First-principles data

We ran DFT (LDA) on a sheet of CoTe2 (P-3m1) (4 layers) and found that its DOS near EF (about ±0.2 eV) is 0.571 states/eV per atom.
We ran DFT-PBE on the (001) C54-TiSi2 surface (4.3 Å thick film) and found that its specific surface energy is 1.8 J m-2.
When the (11-20) AgBaAs surface (P6_3/mmc) (4.5 Å thick film) is calculated with DFT (r2SCAN), the specific surface energy is 0.7 J m-2.
When MnSbSe2I (C2/m) is calculated with hybrid DFT (HSE06), the theoretical maximum bandgap in the neighbourhood of the Fermi energy is 1.556 eV, the theoretical energy of the lowest unoccupied state relative to the highest occupied state is 1.556 eV and the largest on-site spin moment is 4.510 μB.
When the (010) Zn3HgS4 surface (Cm) (3.9 Å thick film) is calculated with DFT-PBE, the average nearest-neighbor distance is 2.297 Å, the extent of the slab's atomic coordinates along the surface normal is 2.708 Å and the shortest interatomic contact is 2.266 Å.
When Al3In3SbP3As2 (Cm) is calculated with DFT-PBEsol, the enthalpy of formation is -0.3 eV per atom.
We ran DFT (r2SCAN) on a neutral In vacancy (4-fold site) in CuIn5Se8 (F-43m) (28-atom cell, from the pure elements) and found that its E_form is 3.4 eV.
When neutral antimony on the bismuth site (SbBi) in GeBi2Sb2Te7 (P-3m1) (periodic cell with 36 atoms) is calculated with rev-vdW-DF2, the theoretical maximum bandgap in the neighbourhood of the Fermi energy is 0.225 eV and the theoretical energy of the lowest unoccupied state relative to the highest occupied state is 0.225 eV.
When the (11-20) surface of WC-type CrC (P-6m2) (8.0 Å film) is calculated with PW91 (remark: doubtful), the work function Φ is 4.3 eV.
When the (001) surface of Ge (Cmcm) (6.6 Å film, hydrogen-capped) is calculated with DFT-PBE (remark: doubtful: the k-points may have missed a band edge, or a crossing of bands), the electron affinity (EA) is 3.5 eV.
We ran DFT-PBE on the (110) CoMoSi surface (F-43m) (5.9 Å thick film) and found that its specific surface energy is 2.0 J m-2.
Measurements on the (001) surface of TiC (Fm-3m) find a work function of 3.8 eV ((001) face, experiment quoted from Oshima et al.). When the (001) rock-salt TiC surface (12.9 Å thick film) is calculated with DFT (r2SCAN), the work function Φ is 4.6 eV.
We ran DFT (r2SCAN) on HfTiC2 (P4/mmm) and found that its DOS near EF (about ±0.4 eV) is 0.132 states/eV per atom.
When Ag2InGaTe4 (I-4) is calculated with DFT (r2SCAN), the volume per atom is 32 Å³/atom.
When the (001) pyrite FeS2 surface (5.3 Å thick film) is calculated with DFT (LDA) (remark: doubtful), the ionization potential is 5.1 eV.
We ran AM05 on a neutral Ga vacancy in InGaAl2O6 (R3) (40-atom cell, from the pure elements) (remark: doubtful: it includes the strain energy of another functional's geometry) and found that its E_form is 8.8 eV.